Task: estimate the GW (G₀W₀@PBE) result for Li2PtH4 (I4/mmm).
Answer: computed E_g^dir 3.525 eV

Q: What does DFT (PBEsol) give for Ba2ZrPbO6 (I4/m) (remark: doubtful: the cell is unstable against strain in DFT)?
A: The bulk modulus K is 141 GPa.

Task: estimate the PW91 result for Hf3NbC4 (R-3m).
Answer: computed band-gap energy 0.00 eV

Task: estimate the DFT-LDA result for NbVW2S4Se4 (P-6m2) (remark: doubtful).
Answer: volume 18.2 Å³/atom

Q: What does DFT (PBEsol) give for LaTaO4 (P2/c)?
A: The VRH shear modulus G is 62.73 GPa, the VRH Young's modulus is 164.8 GPa, the polycrystalline Poisson's ratio ν (Hill average) is 0.314, the isotropic aggregate V_P is 5.427 km/s and the shear sound speed (polycrystalline) is 2.829 km/s.

Task: estimate the DFT (PBE) result for L10 NiFe (P4/mmm) (remark: without LO-TO splitting).
Answer: highest Γ-point phonon frequency 285 cm-1

Task: estimate the MS2 result for HgSnSTe (P4/mmm).
Answer: computed band-gap energy 0.00 eV

Task: estimate the PET-OMat-S (machine-learned potential) result for VSiCSn (P3m1) (remark: without LO-TO splitting).
Answer: highest Γ-point phonon frequency 803 cm-1

Q: What does DFT (PBEsol) give for Cd2PF (R-3m)?
A: The mean density of states in a window of roughly ±0.2 eV centred on E_F is 0.195 states/eV per atom and the avg. Fermi velocity v_F is 4.678 10⁵ m/s.

Task: estimate the PET-OMat-S (machine-learned potential) result for MgZn5O6 (P3m1) ((0001) biaxial strain, ε = -1%).
Answer: strain energy E_s 1.582 meV per atom and average of the two in-plane principal stresses (tension taken as positive) -2.053 GPa

Experiment gives unstrained Al2Se3 (wurtzite, P63mc) a band gap of 3.1 eV (298 K).
Q: What does PBE0@PBE give for Al2Se3 (R3) ((0001) biaxial strain, ε = +2.25%)?
A: The computed E_g^dir is 2.538 eV.

Q: What does SevenNet-l3i5 (machine-learned potential) give for Hg4MgSeTe4 (I-4)?
A: The volume is 35.3 Å³/atom.

Task: estimate the LAK result for a nanosheet of MoS2 (+1.5% in-plane biaxial strain).
Answer: E_vac − E_VBM 6.10 eV

Task: estimate the DFT (PBEsol) result for GeSi2O6 (C2) (+2.4% axial strain along [100] at fixed cross-section).
Answer: average nearest-neighbor distance 1.639 Å, minimum first-shell coordination distance d_min of O 1.623 Å and maximum distance from O to its first-shell neighbors 1.746 Å

Q: What does DFT (r2SCAN) give for Ge5Si (Imm2) ((001) biaxial strain, ε = +1.5%)?
A: The softest optical mode frequency at q = 0 (negative if unstable) is 86.78 cm-1.

Q: What does DFT-LDA give for ZrTaC2 (P4/mmm) ((001) biaxial strain, ε = -1.6%)?
A: The mean density of states in a window of roughly ±0.2 eV centred on E_F is 0.280 states/eV per atom and the avg. Fermi velocity v_F is 7.495 10⁵ m/s.

Task: estimate the DFT (r2SCAN) result for spinel ZnIn2O4 (Fd-3m).
Answer: VRH shear modulus G 64.35 GPa, VRH Young's modulus 169.8 GPa, elastic tensor component C11 224.1 GPa, elastic tensor component C12 123.5 GPa and elastic tensor component C44 75.89 GPa

Task: estimate the rVV10 result for SnO (Pmn21) (remark: without LO-TO splitting).
Answer: highest Γ-point phonon frequency 460 cm-1

Q: What does DFT (PBEsol) give for Hf2Li (I4/mmm)?
A: The softest optical mode frequency at q = 0 (negative if unstable) is 127.5 cm-1.

Task: estimate the DFT (PBE) result for VCoSi (F-43m) (uniaxial strain ε = +3% along [001]).
Answer: strain energy E_s 8.473 meV per atom and σ (uniaxial, tension positive) 6.795 GPa

In the lab, unstrained Ge (Fd-3m) shows a volume of 22.63 Å³/atom (diffraction).
Q: What does PET-MAD-S 1.6 (machine-learned potential) give for 4H-Ge ((10-10) biaxial strain, ε = +1.5%)?
A: The volume is 23.5 Å³/atom.

Q: What does DFT (PBEsol) give for TiPdSi2 (Pmc21) (-1.5% biaxial strain in the (001) plane)?
A: The computed band-gap energy is 0.00 eV.

In the lab, Ga0.5In0.5P (alloy, F-43m) shows a band gap of 1.9 eV (298 K, direct, random alloy (disordered Ga/In)).
Q: What does GW (G₀W₀@PBEsol) give for CuAu-ordered InGaP2 (P-4m2)?
A: The computed band-gap energy is 1.38 eV.

Task: estimate the PET-OMat-S (machine-learned potential) result for ordered InP0.25As0.5Sb0.25 (Pmm2).
Answer: VRH shear modulus G 24.72 GPa, VRH Young's modulus 62.99 GPa, polycrystalline Poisson's ratio ν (Hill average) 0.274, Vickers hardness (empirical model) 3.733 GPa, isotropic aggregate V_P 3.907 km/s and shear sound speed (polycrystalline) 2.180 km/s